Crystal & Symmetry & Case & Method & Remark & Maximum zone-center phonon frequency (no LO-TO splitting) [cm⁻¹] & measured \\
\hline
CdPdNiIn & F-43m & - & hybrid DFT (HSE06) & without LO-TO splitting & 167 & - \\
InSbTe3 & R3m & +4.5% shear strain between [1-100] and [0001] & rVV10 & without LO-TO splitting & 150 & - \\
Zr3C & Immm & - & SevenNet-0 (machine-learned potential) & without LO-TO splitting & 533 & - \\
Zn2Ca2Eu & Cmmm & - & hybrid DFT (HSE06) & without LO-TO splitting & 171 & - \\
Al3NPAs & P3m1 & -0.5% (11-20) biaxial strain & DFT (PBEsol) & without LO-TO splitting & 672 & - \\
ZrGeO4 & I4_1/amd & +1% (001) biaxial strain & DFT (PBEsol) & without LO-TO splitting & 866 & unstrained ZrGeO4 (I41/a): highest zone-centre phonon 802 cm⁻¹ (powder, Raman spectroscopy) \\
Ba4SSe3 & P4/mmm & using the Sr4SSe3 cell parameters & DFT (PBEsol) & without LO-TO splitting & 231 & - \\
VTiSiC3 & P3m1 & - & DFT (PBEsol) & without LO-TO splitting & 781 & - \\
Lu2Ba3O7 & I4/mmm & +1% (110) biaxial strain & DFT (r2SCAN) & without LO-TO splitting & 533 & - \\
Al5Sb3Se3 & Pmm2 & - & DFT (PBEsol) & without LO-TO splitting & 403 & - \\
Hg5CdSe2Te4 & Cm & - & DFT (PBEsol) & without LO-TO splitting & 164 & - \\
MoHgO4 & C2/c & - & DFT (PBEsol) & without LO-TO splitting & 911 & - \\
PdSeO3 & P2_1/m & - & DFT (LDA) & without LO-TO splitting & 638 & - \\
CoZr3 & Cmcm & +2.25% [010]/[001] shear strain & DFT (PBEsol) & without LO-TO splitting & 220 & - \\
ThNa2K2S4 & C2/m & - & SevenNet-l3i5 (machine-learned potential) & without LO-TO splitting & 282 & - \\
ScInCdSe3 & Cmcm & - & DFT (r2SCAN) & doubtful: this method may have relaxed the cell to another structure than the given one; without LO-TO splitting & 257 & - \\